Computed values

[vdW-DF3-opt2] Cd8S7Se (Pmm2, no. 25), neutral Cd vacancy defect (Vac(Cd)) (site 1 of 6), simulation box of 32 atoms: calculated largest spacing between adjacent energy levels near the Fermi level = 0.909 eV, calculated HOMO-LUMO gap = 0.000 eV
[HSE03] Ba2MgAu, (110) surface slab, slab thickness of about 8 Å, surface indexed in the ordered cell: calculated energy band gap = 0.0 eV
[GGA-PBEsol] CrFe3Sb4 (P-3m1), (10-10) surface, 6.8 Å film: average nearest-neighbor distance = 2.509 angstrom, geometric slab thickness excluding atomic radii = 5.610 angstrom, shortest interatomic contact = 2.369 angstrom
[rVV10] YInSe3 (R3m), S substituting for Se (next to 1 In), 1 in 21: substitutional energy = -0.5 eV
[vdW-DF2] RbKAuP (Amm2, no. 38), substitutional Sn on the P site (Sn(P)) (4-fold site), 1 of 8 replaced: total spin moment per cell = 0.948 μ_B, maximum site-projected spin moment = 0.306 μ_B
[WC] SnBi2PbO6 (R3, no. 146) (remark: doubtful: it includes the strain energy of another functional's geometry): formation enthalpy = -1.3 eV/atom
[WC] Mg4Pt2Ga3(110) surface (C2/m, no. 12), 8.1 Å thin film (remark: doubtful: it includes the strain energy of another functional's geometry): surface energy σ = 1.2 J m-2
[GGA-PBEsol] Ta2NbIn2S6 (C2, no. 5): N(E) within ~0.4 eV of EF = 0.263 states/eV per atom
[SevenNet-l3i5 (machine-learned potential)] Ti3Ni4Ge2SnSi (Imm2, no. 44): Debye temperature ΘD from the average sound velocity = 289.8 K
[HSE12] Sr2Ca (I4/mmm), (110) surface, 11.6 Å film: N(E) within ~0.2 eV of EF = 0.986 states/eV per atom
[SevenNet-0 (machine-learned potential)] Sr3FeN3 (P63/m, no. 176), neutral Fe vacancy defect (Vac(Fe)), relative to the pure elements, supercell of 28 atoms: formation energy E_f = 3.6 eV
[SCAN+rVV10] Ge2C (P21, no. 4): N(E) within ~0.4 eV of EF = 0.103 states/eV per atom
[HSE] NbIr3 (Pm-3m), Co substituting for Ir, 16.7% Co: N(E) within ~0.4 eV of EF = 0.289 states/eV per atom
[HSE] BaZnTiSe4(101) surface (P4/nbm, no. 125), 9.6 Å thin film: ionization potential (IP) = 5.7 eV
[HSE] ZnSe (P42/mnm, no. 136): V/N = 24 Å^3/atom; vs expt.: ZnSe (F-43m): volume 22.76 Å³/atom (diffraction)
[HSE] beta-ZnP2 (remark: doubtful: it includes the strain energy of another functional's geometry): formation enthalpy = -0.3 eV/atom; vs expt.: ZnP2 (tetragonal, P41212): formation enthalpy -101.7 kJ/mol (298 K)
[GGA-PBEsol] ZrNb2Si2C5 (P3m1, no. 156), substitutional N on the C site (N(C)) (next to 3 Nb and 1 Si), 1 of 20 replaced: N(E) within ~0.4 eV of EF = 0.298 states/eV per atom
[DFT-LDA] CaZn3Ta4N4O8 (P-42m, no. 111) (remark: doubtful: it includes the strain energy of another functional's geometry): formation enthalpy = -1.9 eV/atom
[optPBE-vdW] Na2TlFeO4 (P2/m), Sn substituting for Tl, 1 in 4 (remark: doubtful): total spin moment per cell = 0.001 μ_B, maximum site-projected spin moment = 3.829 μ_B
[HISS] MgY2F8(001) surface (C2/m, no. 12), 12.9 Å thin film: calculated energy band gap = 9.4 eV
[r²SCAN] Zr4Nb4Bi3Sb (Amm2, no. 38): average distance from Bi to its 9 nearest neighbors = 2.994 angstrom
[PBEsol+DMFT] Mg2InVO6 (R3, no. 146): largest paramagnetic-state d-shell local moment at long times = 0.036 μ_B, max. instantaneous d moment = 1.443 μ_B
[MACE-MPA-0 (machine-learned potential)] Co4Pt3Pd (P4/mmm): B0 = 219 GPa
[HSE] NaAlSe2(110) surface (I-42d, no. 122), 7.0 Å thin film: surface energy σ = 0.4 J m-2
[GGA-PBEsol] MAX-phase Mo2GaC, substitutional Cr on the Ga site (Cr(Ga)), 1 of 8 replaced: N(E) within ~0.4 eV of EF = 0.627 states/eV per atom, degree of spin polarisation around EF = 9.19 %, total spin moment per cell = 2.599 μ_B, maximum site-projected spin moment = 2.675 μ_B
[r²SCAN] Sc6Au5Ga (Cmmm, no. 65): calculated energy band gap = 0.0 eV
[PET-OMAD-S (machine-learned potential)] Zn6TeS5 (P31m, no. 157): transverse elastic wave velocity in the polycrystal = 2.608 km/s, Debye temperature ΘD from the average sound velocity = 317.1 K
[MS0] In4AlP4Sb(100) surface (I-4m2, no. 119), 4.2 Å thin film: calculated energy band gap = 1.2 eV
[HSE06+D3(BJ)] Hf3Sn2S3Se7 (P3m1), Sb substituting for S (site 2 of 3), 1 in 9: calculated HOMO-LUMO gap = 0.000 eV
[SevenNet-l3i5 (machine-learned potential)] Ga8P3As5 (Cm, no. 8), neutral P-on-As antisite (P(As)) (site 2 of 5), relative to the pure elements, supercell of 32 atoms: formation energy E_f = -0.1 eV
[rev-vdW-DF2] Ba2Ag2Se3 (P-1): calculated largest spacing between adjacent energy levels near the Fermi level = 1.000 eV, calculated HOMO-LUMO gap = 1.000 eV
[r²SCAN] NaO2 (Pa-3): formation enthalpy = -0.7 eV/atom; vs expt.: NaO2 (Fm-3m): formation enthalpy -61.9 kcal/mol (single crystal, 298 K)